DFT results

According to hybrid DFT (HSE06), Dy₂YTaO₇ in Cmcm (remark: 4f levels left out) has a theoretical E_g^dir of 5.22 eV.
At the hybrid DFT (HSE06) level, Zn2TaN3 in Cmc21 shows a theoretical E_g^dir of 0.67 eV, a theoretical E_g^SOC of 0.00 eV, a density of 7.03 g/cc and a formation energy with respect to competing phases of 233 meV atom⁻¹. As measured, Zn2TaN3 (alloy, P63mc) has a band gap of 2.4 eV (film, UV-Vis absorption).
According to hybrid DFT (HSE06), anti-Ruddlesden–Popper Ba₄As₂O has a theoretical E_g^dir of 1.26 eV.
At the hybrid DFT (HSE06) level, CaLu₂O₄ in Pnma shows a theoretical E_g^dir of 5.35 eV.